{"formula": "monoclinic NiP2", "sg": "C2/c", "xc": "DFT-r2SCAN", "average electronic dielectric constant": 21.83}
{"formula": "BaAg2SiTe2Se2", "sg": "C2", "xc": "r2SCAN+rVV10 and r2SCAN", "average electronic dielectric constant": 7.59}
{"formula": "ordered In0.875Al0.125Sb", "sg": "F-43m", "xc": "r2SCAN+rVV10 and r2SCAN", "average electronic dielectric constant": 14.40}
{"formula": "CsSn2Cl5", "sg": "I4/mcm", "xc": "r2SCAN+rVV10 and r2SCAN", "average electronic dielectric constant": 3.80}
{"formula": "BaBi2Ta2O9", "sg": "I4/mmm", "xc": "DFT-r2SCAN", "average electronic dielectric constant": 5.57}
{"formula": "ZnInON", "sg": "Pmc21", "xc": "DFT-r2SCAN", "average electronic dielectric constant": 6.95}
{"formula": "Cs3(BH4)(B12H12)", "sg": "P23", "xc": "DFT-r2SCAN", "average electronic dielectric constant": 2.37}
{"formula": "ordered CdTe0.2Se0.8", "sg": "P3m1", "xc": "r2SCAN+rVV10 and r2SCAN", "average electronic dielectric constant": 6.67}
{"formula": "monoclinic HfO2", "sg": "P21/c", "xc": "DFT-r2SCAN", "average electronic dielectric constant": 4.50, "average static dielectric constant": 17.2, "mean polar optical phonon energy [meV]": 80, "mean phonon frequency [meV]": 46, "lab value": "static permittivity = 18 (monoclinic, 298 K, approximate); HfO2 (phase not stated): electronic permittivity = 4 (refractive index squared)"}
{"formula": "CaIn2As2O7", "sg": "R32", "xc": "DFT-r2SCAN", "average electronic dielectric constant": 3.26}
{"formula": "BaSrNi2O6", "sg": "P-6m2", "xc": "r2SCAN+U and r2SCAN", "average electronic dielectric constant": 5.54}
{"formula": "BaNiF6", "sg": "R-3m", "xc": "r2SCAN+U and r2SCAN", "average electronic dielectric constant": 2.87}
{"formula": "BaLa2TiN4", "sg": "Cmcm", "xc": "DFT-r2SCAN", "average electronic dielectric constant": 7.25}
{"formula": "cubic Ca4Al6O12(SO4)", "xc": "DFT-r2SCAN", "average electronic dielectric constant": 2.56}
{"formula": "α-HC(NH2)2SnI3", "sg": "Amm2", "xc": "DFT-r2SCAN", "average electronic dielectric constant": 6.44, "lab value": "HC(NH2)2SnI3 (Amm2): electronic permittivity = 8 (film, doped, Drude-Lorentz fit of mid-infrared reflectance near 1710 cm-1)"}
{"formula": "MgCN2", "sg": "R-3m", "xc": "DFT-r2SCAN", "average electronic dielectric constant": 3.20, "average static dielectric constant": 8.0, "mean polar optical phonon energy [meV]": 72, "mean phonon frequency [meV]": 74}
{"formula": "InS", "sg": "Pnnm", "xc": "DFT-r2SCAN", "average electronic dielectric constant": 7.80, "average static dielectric constant": 13.7, "mean polar optical phonon energy [meV]": 33, "mean phonon frequency [meV]": 22}
{"formula": "orthorhombic SnSe", "sg": "Pnma", "xc": "DFT-r2SCAN", "average electronic dielectric constant": 15.10, "average static dielectric constant": 30.3, "mean polar optical phonon energy [meV]": 22, "mean phonon frequency [meV]": 13, "lab value": "electronic permittivity = 16 (single crystal, along c, 295 K, far-infrared reflectance), static permittivity = 45 (orthorhombic, distorted NaCl)"}
{"formula": "epsilon-InSe", "xc": "DFT-r2SCAN", "average electronic dielectric constant": 7.20, "average static dielectric constant": 9.7, "mean polar optical phonon energy [meV]": 25, "mean phonon frequency [meV]": 16, "lab value": "InSe (layered, R3m): electronic permittivity = 7 (along c, reflectivity); InSe (phase not stated): static permittivity = 10.6"}
{"formula": "Sr4Al6CrO16", "sg": "I-4m2", "xc": "DFT-r2SCAN", "average electronic dielectric constant": 2.64}
{"formula": "RbGa3", "sg": "I-4m2", "xc": "DFT-r2SCAN", "average electronic dielectric constant": 25.69}
{"formula": "TiSnO4", "sg": "Cmmm", "xc": "DFT-r2SCAN", "average electronic dielectric constant": 5.24}
{"formula": "Sr3Lu4O9", "sg": "R32", "xc": "DFT-r2SCAN", "average electronic dielectric constant": 3.75}
{"formula": "SrCu2F8", "sg": "I422", "xc": "DFT-r2SCAN", "average electronic dielectric constant": 2.46}